Calculated properties

DFT-PBE gives Sc2Ge2Te5 [P-3m1] (at 4 GPa) (remark: doubtful: the gap is so narrow that the bands may be inverted) a direction-averaged hole mass mh (harmonic mean) of 0.297 mₑ.

RPBE gives Fe2ScIn3S8 [R-3m, No. 166] (ε_biax = +1.5% in the (0001) plane) a net magnetic moment μ of 0.6 μB per atom.

DFT-PBEsol predicts that BaSrZrSnO6 [F-43m, No. 216] (biaxially strained by +2.4% in the (001) plane, cell otherwise fixed) has a calculated minimum direct band gap of 3.757 eV.

DFT-PBEsol gives chalcopyrite AgAlSe2 [I-42d] (at 1.5 GPa) an average volume per atom of 24 Å^3/atom. In experiments on AgAlSe2 (I-42d) at ambient pressure, the volume is 23.83 Å³/atom (diffraction).